Computed values

HfSn3O8 (space group P-42m) by GW (G0W0@PBE) -> computed smallest direct gap 3.003 eV
PbSiSe3 (space group R3m) by LDA -> density of states within about 0.2 eV of the Fermi level 0.233 states/eV per atom
OsRu3P8 (space group C2/m) by PBEsol -> energy of formation -0.68 eV per atom
SnW3O8 (space group R-3) by TPSS -> density of states within about 0.4 eV of the Fermi level 0.460 states/eV per atom
BaCoFeAs2 (space group I-4m2) by PW91 -> density of states within about 0.2 eV of the Fermi level 0.547 states/eV per atom
cadmium(II) oxide (space group Fm-3m), at 4 GPa by PBE -> volume 13.2 Å³ per atom [experiment: CdO (Fm-3m) at ambient pressure: volume = 12.94 Å³/atom (diffraction)]
Cd4Hg4S7Se (space group Pm) by Stillinger-Weber (force field) -> volume 25.3 Å³ per atom
La2RuVO6 (space group P4/mmm), at 7.5 GPa by LDA (remark: doubtful) -> net moment 0.09 μB per atom